CdCuO8W2 in P2, #3 was studied in PET-OMat-S (machine-learned potential), where its volume equals 12.4 Å³/atom.
Within PBEsol, W2Mo2Ge3Si5 in Pm is found to have a volume of 13.9 Å³/atom.
Within PET-MAD-S 1.6 (machine-learned potential), Cl4P4W6Y in P-1, #2 (-0.8% uniaxial strain along [010]) is found to have a volume of 19.0 Å³/atom.
Within LDA, Mg3NiO4 in Pm-3m, #221 is found to have a calculated band gap of 0.79 eV.
VPO5 (vanadium oxyphosphate) in P4/nmm, #129 was studied in PET-OMat-S+D3(BJ) (machine-learned potential), where its energy relative to the C2/c structure equals -31.22 meV/atom.
cubic PbTiO3 in Pm-3m (at 8 GPa) was studied in PBE, where its volume equals 12.0 Å³/atom. Experimentally, PbTiO3 (P4mm) at ambient pressure has a volume of 12.67 Å³/atom (158 K, diffraction).
Within MACE-MPA-0 (machine-learned potential), CdInO4Sc in Imma, #74 is found to have a shear modulus (Hill average) of 46.73 GPa, a Young's modulus (Hill average) of 125.1 GPa, a Poisson's ratio (Hill average) of 0.339, a longitudinal speed of sound in a polycrystal of 5.790 km/s, a transverse speed of sound in a polycrystal of 2.859 km/s and an elastic Debye temperature of 396.9 K.
Al2InN6Y3 in P3m1, #156 was studied in SevenNet-0 (machine-learned potential), where its energy of formation equals -1.06 eV/atom.
Within MACE-MPA-0+D3(BJ) (machine-learned potential), Hf3O8Si in Pmm2, #25 is found to have a volume of 10.7 Å³/atom.
Within PBE, bcc Fe in Im-3m is found to have an elastic constant C12 of 150.4 GPa, an elastic constant C44 of 104.5 GPa and a largest spin moment on one atom of 2.205 μB. In experiments on it, the C12 is 136 GPa (bcc, single crystal, 298 K), the C44 is 117 GPa (single crystal, 298 K) and the ordered moment is 2.2 μB (for Fe, polarized neutron diffraction).
AuCdGa4 in Pmn21, #31 was studied in PBEsol, where its density equals 8.484 g/cm³, its mean distance to the nearest neighbour equals 2.634 Å, its lattice constant a equals 3.987 Å, its lattice constant b equals 7.656 Å, its lattice constant c equals 7.544 Å and its mean distance from the Cd site to its 9 nearest neighbours equals 2.950 Å.
Cr8K5O16 in P-1, #2 was studied in PBE+U, where its energy of formation equals -2.17 eV/atom.
Within PET-MAD-S 1.6+D3(BJ) (machine-learned potential), IPPbSr in Pmm2, #25 is found to have a volume of 43.9 Å³/atom.
Within HSE06, MnCl2 (manganese chloride) in C2/m, #12 (-1.2% biaxial strain in the (001) plane) is found to have a largest spin moment on one atom of 4.496 μB.
Al2AsSb in P-4m2, #115 was studied in LDA, where its volume equals 25.6 Å³/atom.
Within PBE, Cl3K2Na in P3m1, #156 (P3m1 order with 33% unlike pairs) is found to have an energy relative to the P-3m1 order with 33% unlike pairs of 0.011 meV/atom.
Within PBE, zinc-blende AlAs in F-43m (-2% biaxial strain in the (001) plane) is found to have a volume of 23.0 Å³/atom. Measurements on unstrained AlAs (F-43m) find a volume of 22.67 Å³/atom (diffraction).
Within PBEsol, Nb3O8W in P2/m, #10 (-1% uniaxial strain along [010]) is found to have a volume of 11.4 Å³/atom.
FeLiS2 in C2/m, #12 was studied in MS2, where its net moment equals 0.00 μB/atom.
Ga4PAs2Sb in P3m1 was studied in PET-MAD-S 1.6 (machine-learned potential) (remark: without LO-TO splitting), where its top optical phonon equals 351 cm-1.
MoS2Se2W in P-6m2, #187 (-0.5% uniaxial strain along [1-100]) was studied in GFN1-xTB (tight binding) (remark: doubtful: it relaxed to a cell whose proportions differ from the given one's by over 8%), where its mean electron mass equals 0.83 m_e.
Within PBEsol, InN4ScY2 in R-3m, #166 is found to have a volume of 13.2 Å³/atom.
Within rev-vdW-DF2, AsClGeYb in R3m, #160 is found to have a lattice constant a of 3.928 Å, a lattice constant c of 22.67 Å, a density of 5.856 g/cm³ and a mean distance to the nearest neighbour of 2.660 Å.
CuO2Zn in P-4m2, #115 was studied in r²SCAN+rVV10, where its density of states within about 0.2 eV of the Fermi level equals 0.376 states/eV per atom, its mean Fermi velocity equals 2.321 10⁵ m/s, its spin polarisation near the Fermi level equals -92.01 % and its largest spin moment on one atom equals 0.620 μB.
Hg4Se5Zn in R3m, #160 (+1% uniaxial strain along [0001]) was studied in PBE, where its volume equals 29.7 Å³/atom.
Al2Ga2O8Sn in C2/m, #12 (+2% biaxial strain in the (001) plane, other dimensions held) was studied in PBEsol, where its calculated band gap equals 2.40 eV.
Within PET-MAD-S 1.6+D3(BJ) (machine-learned potential), S3TeW2 in P-3m1, #164 (P3m1 order with 5% unlike pairs) is found to have a volume of 19.6 Å³/atom.
Within LDA, KLaZr2O6 in I-42m (at 4.5 GPa) is found to have a volume of 13.0 Å³/atom.
MoO8TaV2 in Cmmm, #65 was studied in PBE, where its volume equals 11.0 Å³/atom.
Within PET-OMAD-S (machine-learned potential), ZnTlGaO4 in R3m (-1% uniaxial strain along [11-20]) is found to have a volume of 12.2 Å³/atom.
InAlO3 in R3c was studied in PBE, where its hole mass (harmonic mean over directions) equals 2.664 m_e, its shear modulus (Hill average) equals 94.40 GPa, its Young's modulus (Hill average) equals 238.4 GPa, its elastic constant C11 equals 351.6 GPa and its elastic constant C12 equals 142.9 GPa.
Within PET-MAD-S 1.6 (machine-learned potential), C2GeSi3 in Cm, #8 is found to have an elastic Debye temperature of 692.9 K.